With PBEsol, we obtain for PtSn$_{4}$ (Ccce) ((001) biaxial strain, ε$_{∥}$ = +2%, ε$_{⊥}$ = 0) a mean density of states in a window of roughly ±0.2 eV centred on E$_{F}$ of 0.351 states/eV per atom, an elastic strain energy of 8.866 meV atom⁻¹ and an avg. in-plane stress (+ = tension) of 2.920 GPa.
With r2SCAN, we obtain for PdPtSe2 (P-3m1) a mean density of states in a window of roughly ±0.2 eV centred on E$_{F}$ of 0.435 states/eV per atom.
With PBEsol, we obtain for rock-salt YBi (Fm-3m) a mean density of states in a window of roughly ±0.2 eV centred on E$_{F}$ of 0.153 states/eV per atom, an average Fermi velocity of 7.469 10⁵ m/s, an isotropic shear modulus μ (Hill approximation) of 32.56 GPa, an E$_{Hill}$ of 82.63 GPa, an elastic tensor component C$_{11}$ of 146.6 GPa and an elastic tensor component C$_{12}$ of 16.20 GPa.
With PBEsol, we obtain for Ge$_{2}$HfTi (Cmmm) (uniaxial [010] strain of +3%) a mean density of states in a window of roughly ±0.2 eV centred on E$_{F}$ of 0.515 states/eV per atom.
With LDA, we obtain for HfNiSi$_{4}$Ti$_{2}$ (Pm) ((010)-plane biaxial strain: -3%) a mean density of states in a window of roughly ±0.2 eV centred on E$_{F}$ of 0.512 states/eV per atom.
With PBE, we obtain for an ultrathin sheet of MoSe$_{2}$Te$_{2}$Zr (fixed ZrVSe$_{2}$Te$_{2}$ cell) a mean density of states in a window of roughly ±0.2 eV centred on E$_{F}$ of 0.720 states/eV per atom.
With SCAN, we obtain for TaTiW$_{2}$ (Pmmm) a mean density of states in a window of roughly ±0.2 eV centred on E$_{F}$ of 1.118 states/eV per atom and an average Fermi velocity of 4.824 10⁵ m/s.
Calculations on Mo$_{2}$PtRh (Pmm2) ((100)-plane biaxial strain: -1.6%) with RPBE yield a mean density of states in a window of roughly ±0.2 eV centred on E$_{F}$ of 0.815 states/eV per atom.
With PBE, we obtain for FeNiPt$_{2}$ (Pmmm) a mean density of states in a window of roughly ±0.2 eV centred on E$_{F}$ of 1.039 states/eV per atom, an average Fermi velocity of 3.061 10⁵ m/s, a spin polarization near the Fermi level of -50.68 % and a largest local magnetic moment (spin contribution) of 3.107 μB.
With SCAN, we obtain for Ni$_{3}$PtSi$_{4}$ (Pm) ((001) biaxial strain, ε$_{∥}$ = +1%, ε$_{⊥}$ = 0) a mean density of states in a window of roughly ±0.2 eV centred on E$_{F}$ of 0.271 states/eV per atom.
With LDA, we obtain for PtNiGeSi (Pmn21) (on the lattice of PtPdGeSi) a mean density of states in a window of roughly ±0.2 eV centred on E$_{F}$ of 0.300 states/eV per atom.
With LDA, we obtain for Fe2Pt3 (R-3m) (remark: doubtful) a mean density of states in a window of roughly ±0.2 eV centred on E$_{F}$ of 1.226 states/eV per atom.
Calculations on CWZr$_{2}$ (P6$_{3}$/mmc) with PBEsol yield a mean density of states in a window of roughly ±0.2 eV centred on E$_{F}$ of 0.885 states/eV per atom.
Calculations on α-titanium (P6$_{3}$/mmc) ((0001) biaxial strain, ε$_{∥}$ = +2.4%, ε$_{⊥}$ = 0) with LDA (VWN) yield a mean density of states in a window of roughly ±0.2 eV centred on E$_{F}$ of 1.139 states/eV per atom.
With revPBE, we obtain for CaHf$_{2}$Pb$_{2}$ (P4/nmm) (fixed CaTi$_{2}$Pb$_{2}$ cell) a mean density of states in a window of roughly ±0.2 eV centred on E$_{F}$ of 0.835 states/eV per atom.
Calculations on CuPt (P-6m2) with r2SCAN yield a mean density of states in a window of roughly ±0.2 eV centred on E$_{F}$ of 0.390 states/eV per atom and an average Fermi velocity of 8.097 10⁵ m/s.
Calculations on O$_{6}$SrTi$_{2}$Zr (P4/mmm) (pressure: 12 GPa) with PBE yield a mean density of states in a window of roughly ±0.2 eV centred on E$_{F}$ of 0.447 states/eV per atom.
With LDA, we obtain for C$_{3}$Mo$_{2}$Nb$_{3}$Ta (P3m1) a mean density of states in a window of roughly ±0.2 eV centred on E$_{F}$ of 0.410 states/eV per atom.
With PBE, we obtain for CHf$_{4}$N$_{4}$Zr (R3m) ((0001)-plane biaxial strain: -1%) a mean density of states in a window of roughly ±0.2 eV centred on E$_{F}$ of 0.306 states/eV per atom, an elastic strain energy of 3.628 meV atom⁻¹ and an avg. in-plane stress (+ = tension) of -4.790 GPa.
With LDA, we obtain for fct iron platinum (pressure: 20 GPa) a mean density of states in a window of roughly ±0.2 eV centred on E$_{F}$ of 0.783 states/eV per atom, an average Fermi velocity of 4.316 10⁵ m/s, a spin polarization near the Fermi level of -8.16 % and a largest local magnetic moment (spin contribution) of 2.679 μB. Measurements on FePt (P4/mmm) find an ordered moment of 2.8 μB (for Fe, by neutron diffraction, on a bulk sample).
With r2SCAN, we obtain for BeMn$_{2}$S$_{2}$Se (P3m1) (fixed BeZn$_{2}$S$_{2}$Se cell) a mean density of states in a window of roughly ±0.2 eV centred on E$_{F}$ of 0.086 states/eV per atom, a spin polarization near the Fermi level of -21.23 % and a largest local magnetic moment (spin contribution) of 4.381 μB.
With SCAN, we obtain for Pb2TiTaO6 (P4/mmm) (+1.6% uniaxial strain along [110], other dimensions held) a mean density of states in a window of roughly ±0.2 eV centred on E$_{F}$ of 0.277 states/eV per atom and a spin polarization near the Fermi level of 54.34 %.
Calculations on Cd$_{2}$SeTe (P4/mmm) (pressure: 1.5 GPa) with MS2 yield a mean density of states in a window of roughly ±0.2 eV centred on E$_{F}$ of 0.297 states/eV per atom and an average Fermi velocity of 4.629 10⁵ m/s.
With RPBE, we obtain for MoO$_{6}$Zr (Pmm2) ((100) biaxial strain, ε$_{∥}$ = -3%, ε$_{⊥}$ = 0) a mean density of states in a window of roughly ±0.2 eV centred on E$_{F}$ of 0.935 states/eV per atom.